First-principles data

Within HSE06, B1 tantalum carbide (under uniaxial strain of +1.5% in the [111] direction) is found to have a volume of 11 Å³/atom. In experiments on unstrained TaC (Fm-3m), the volume is 11.04 Å³/atom (diffraction). rhombohedral MoNbVP₃ (space group R3, No. 146) ((0001) in-plane biaxial strain of -0.8%) was studied in HSE06 (remark: without LO-TO splitting), where its highest zone-center phonon frequency equals 429 cm-1. orthorhombic Fe₄Y₂Si₃Ge (space group Amm2, No. 38) was studied in PET-OMat-S (machine-learned potential), where its volume equals 15 Å³/atom. HfZrTa2V4Ge4 (space group I4mm) was studied in MACE-MPA-0 (machine-learned potential), where its volume equals 16 Å³/atom. orthorhombic AlRu₂Sc₂ (space group Immm, No. 71) ((001) in-plane biaxial strain of +1.6%) was studied in PBEsol, where its volume equals 17 Å³/atom. rhombohedral SnBaRb₂I₆ (space group R3, No. 146) was studied in r2SCAN, where its highest zone-centre vibration of the computed cell equals 104.8 cm⁻¹. Within PBEsol, orthorhombic Cs₃H₂F (space group Immm, No. 71) is found to have a hole mass (harmonic mean over directions) of 1.048 m_e, a shear modulus (Hill average) of 8.57 GPa, a Young's modulus (Hill average) of 21.32 GPa, a Poisson's ratio (Hill average) of 0.243 and a longitudinal speed of sound in a polycrystal of 2.505 km/s. Within HSE06, rhombohedral Co₂CdMgO₄ (space group R3m, No. 160) (remark: not the ground state) is found to have a net magnetic moment of 0.8 μB/atom. tetragonal In₆TiHfSc₄ (space group I4/mmm, No. 139) ((001) in-plane biaxial strain of +1.5%) was studied in PET-OMat-S (machine-learned potential), where its volume equals 22 Å³/atom. Within GLLB-SC, PbCd3SSe3 (space group Pmm2) is found to have a mean electron effective mass of 0.46 m_e. orthorhombic Zn₄ScSr (space group Pmmm, No. 47) (using the CaScZn₄ cell parameters) was studied in HSE06, where its lowest optical phonon at the zone centre (negative if imaginary) equals 86.78 cm⁻¹. rhombohedral NiSrF₆ (space group R-3m, No. 166) ((11-20) in-plane biaxial strain of -1.5%) was studied in PBEsol, where its computed band gap equals 1.3 eV.